{"compound": "cubic ordered Sc0.5Ga0.5N", "space_group": "Fd-3m, #227", "method": "PBEsol", "cell volume per atom [Å3/atom]": 10.3}
{"compound": "rhombohedral ordered MgTe0.25Se0.75", "space_group": "R3m, #160", "method": "MACE-MPA-0 (machine-learned potential)", "polycrystalline shear modulus in the Voigt-Reuss-Hill approximation [GPa]": 16.72, "Young's modulus (Voigt–Reuss–Hill average) [GPa]": 44.78, "elastic stiffness constant C11 [GPa]": 72.47, "elastic stiffness constant C12 [GPa]": 33.87, "elastic stiffness constant C13 [GPa]": 30.91, "elastic stiffness constant C33 [GPa]": 81.40}
{"compound": "monoclinic Hf3W3C5", "space_group": "Cm, #8", "system": "(001)-plane biaxial strain: +1.5%", "method": "r²SCAN", "cell length a [Å]": 5.557, "unit-cell parameter b [Å]": 9.609, "lattice constant c [Å]": 5.459, "calculated density [g/cm3]": 13.91, "mean nearest-neighbor separation [Å]": 2.127, "shortest W nearest-neighbour distance [Å]": 2.061}
{"compound": "Nb3B4", "space_group": "Immm", "system": "-3% biaxial strain in the (001) plane, other dimensions held", "method": "r²SCAN", "N(E) within ~0.2 eV of E_F [states/eV per atom]": 0.262}
{"compound": "tetragonal KIF4", "space_group": "I4/mcm, #140", "method": "PBEsol", "cell volume per atom [Å3/atom]": 19.1}
{"compound": "Bh-ordered CoPt", "system": "at a pressure of 8 GPa", "method": "PBEsol", "magnetic moment per atom [Bohr magnetons per atom]": 1.10, "experimental value": "CoPt (tetragonal, P4/mmm) at ambient pressure: saturation moment per atom = 1.18 μB (low temperature)"}
{"compound": "tetragonal Li2PbGeSe4", "space_group": "I-4, #82", "method": "PBE+D3(BJ)", "cell volume per atom [Å3/atom]": 27.3}
{"compound": "h-ScN", "space_group": "P6_3/mmc, #194", "method": "PET-OMat-S+D3(BJ) (machine-learned potential)", "bulk modulus B_0 [GPa]": 165, "experimental value": "ScN (Fm-3m): bulk modulus = 221 GPa (powder, synchrotron XRD in a diamond anvil cell to 53.9 GPa)"}
{"compound": "GeGa3SbS7", "space_group": "P3m1", "method": "LDA", "formation energy [eV atom⁻¹]": -0.54}
{"compound": "tetragonal ordered Cd0.5Zn0.5S", "space_group": "P-4m2, #115", "system": "[100] axis strained uniaxially by -1.5%", "method": "MACE-MPA-0 (machine-learned potential)", "E_strain [meV atom⁻¹]": 1.085, "uniaxial tensile stress (negative in compression) [GPa]": -1.008}
{"compound": "tetragonal ZnSn5O6", "space_group": "P4mm, #99", "method": "r2SCAN+D3(BJ)", "harmonic mean of the directional hole effective masses [mₑ]": 1.192}
{"compound": "HgZn2O3", "space_group": "C2", "method": "MACE-MPA-0 (machine-learned potential)", "polycrystalline shear modulus in the Voigt-Reuss-Hill approximation [GPa]": 28.20, "Young's modulus (Voigt–Reuss–Hill average) [GPa]": 77.90, "Hill-averaged Poisson ratio": 0.381, "polycrystalline longitudinal elastic wave velocity v_l [km s⁻¹]": 4.455, "polycrystalline transverse sound velocity [km s⁻¹]": 1.954, "Debye temperature (elastic) [K]": 271.1}
{"compound": "ordered Zn0.5Hg0.5Br2", "system": "two-dimensional crystal, biaxially strained in plane by +1.2%", "method": "LDA", "harmonic mean of the directional hole effective masses [mₑ]": 0.783}
{"compound": "hexagonal Sc2AgGeN4", "space_group": "P-6m2, #187", "method": "PBEsol", "cell volume per atom [Å3/atom]": 12.8}
{"compound": "SnSe2O6", "space_group": "Pa-3", "system": "+1.5% uniaxial strain along [001], other dimensions held", "method": "r²SCAN", "theoretical E_g [eV]": 3.59}
{"compound": "SiS2-type BeCl2", "system": "(100)-plane biaxial strain: -1%", "method": "r2SCAN+D3(BJ)", "softest optical mode frequency at q = 0 (negative if unstable) [1/cm]": 75.06}